Calculated properties

| compound | space group | case | method | remark | result | measured |
|---|---|---|---|---|---|---|
| Pt6Si2Ge | P-6 | - | BLYP | - | density of states within about 0.4 eV of the Fermi level 0.214 states/eV per atom | - |
| AlSb₂BiTe₅ | #156 | neutral Te-on-Bi antisite defect, cell size N_atoms = 36 | rev-vdW-DF2 | - | density of states within about 0.4 eV of the Fermi level 0.386 states/eV per atom | - |
| TiPtSe₄ | #164 | S replacing Se (next to 3 Ti), 1 in every 16 substituted | GFN1-xTB (tight binding) | doubtful: it relaxed to a cell whose proportions differ from the given one's by over 8% | density of states within about 0.4 eV of the Fermi level 0.902 states/eV per atom | - |
| tr6-CaSi₂ | - | Sc replacing Ca, 12.5% Sc doping | SCAN | - | density of states within about 0.4 eV of the Fermi level 0.217 states/eV per atom | - |
| CuPt-ordered Ga₂AsSb | - | - | r2SCAN | - | density of states within about 0.4 eV of the Fermi level 0.023 states/eV per atom | - |
| HfTiSi₄ | #38 | neutral Ti vacancy, cell size N_atoms = 30 | r2SCAN | - | density of states within about 0.4 eV of the Fermi level 0.225 states/eV per atom | - |
| delta-MoN | #186 | - | r2SCAN | - | density of states within about 0.4 eV of the Fermi level 0.360 states/eV per atom | - |
| Pt₂PbO₄ | #2 | N replacing O (site 4 of 4), 6.25% N doping | r2SCAN | - | density of states within about 0.4 eV of the Fermi level 0.308 states/eV per atom | - |
| rock-salt TiN | #225 | neutral N self-interstitial, cell size N_atoms = 32 | PBEsol | - | density of states within about 0.4 eV of the Fermi level 0.375 states/eV per atom | - |
| CrVO₃ | #161 | Mn replacing vanadium, 1 in every 8 substituted | r²SCAN+rVV10 | - | density of states within about 0.4 eV of the Fermi level 0.244 states/eV per atom; spin polarisation near the Fermi level -100 %; net spin moment of the cell 6 μB; largest spin moment on one atom 3.694 μB | - |
| CsCl-type RuAl | - | - | PBE | - | density of states within about 0.4 eV of the Fermi level 0.754 states/eV per atom; shear modulus (Hill average) 106.2 GPa; Young's modulus (Hill average) 271.4 GPa; elastic constant C11 314.9 GPa; elastic constant C12 148.5 GPa; elastic constant C44 125.0 GPa | shear modulus = 106 GPa (polycrystal, experimental column of Table 8), Young's modulus = 267 GPa (B2) |
| LaCrSb₃ | #57 | vanadium replacing Cr, 12.5% V doping | PBE | - | density of states within about 0.4 eV of the Fermi level 0.568 states/eV per atom; spin polarisation near the Fermi level 19.33 %; net spin moment of the cell 18.09 μB; largest spin moment on one atom 2.606 μB | - |
| 1T-PtSe2 | P-3m1 | under +1.5% of biaxial strain in the (0001) plane | GFN1-xTB (tight binding) | doubtful: it relaxed to a cell whose proportions differ from the given one's by over 8% | density of states within about 0.4 eV of the Fermi level 0.420 states/eV per atom | - |
| AuCuSn₂ | #164 | Hg replacing Au, 25% Hg doping | PBEsol | doubtful: differences from other cells or methods may come from unequal k-meshes, smearings or other settings | density of states within about 0.4 eV of the Fermi level 0.362 states/eV per atom | - |
| Co₃Cu | #221 | - | PBEsol | - | density of states within about 0.4 eV of the Fermi level 1.146 states/eV per atom; spin polarisation near the Fermi level -75.22 %; largest spin moment on one atom 1.781 μB | - |
| SnSi3CGe3 | R3m | neutral Ge vacancy (site 3 of 3), 32-atom cell | PBE | - | density of states within about 0.4 eV of the Fermi level 0.100 states/eV per atom | - |
| HfTiSe₄ | #164 | Cl replacing Se (next to 3 Hf), 6.25% Cl doping | LAK | - | density of states within about 0.4 eV of the Fermi level 0.341 states/eV per atom | - |
| LiC₆ | #191 | neutral Li vacancy, cell size N_atoms = 42 | PBE | doubtful | density of states within about 0.4 eV of the Fermi level 0.165 states/eV per atom | - |
| LiBC5 | Amm2 | - | PBE | - | density of states within about 0.4 eV of the Fermi level 0.024 states/eV per atom; shear modulus (Hill average) 93.47 GPa; Young's modulus (Hill average) 227.3 GPa | - |
| InGa₂SbBi₂ | #156 | Ge replacing Ga (next to 4 Bi), 1 in every 8 substituted | PBEsol | - | density of states within about 0.4 eV of the Fermi level 0.153 states/eV per atom | - |
| LiFeP | #129 | Cd replacing Li, 12.5% Cd doping | PBE | - | density of states within about 0.4 eV of the Fermi level 0.456 states/eV per atom | - |
| Ge₂SbGaTe₅ | #156 | Zn replacing Ga, 1 in every 4 substituted | LDA | - | density of states within about 0.4 eV of the Fermi level 0.338 states/eV per atom | - |
| niccolite (NiAs) | - | (112̄0) surface plane, 9.1 Å slab | PBE | - | density of states within about 0.4 eV of the Fermi level 0.583 states/eV per atom | - |
| WMoGe2Si2 | Cmmm | neutral Ge vacancy, 36-atom cell | r²SCAN+D3(BJ) | - | density of states within about 0.4 eV of the Fermi level 0.294 states/eV per atom | - |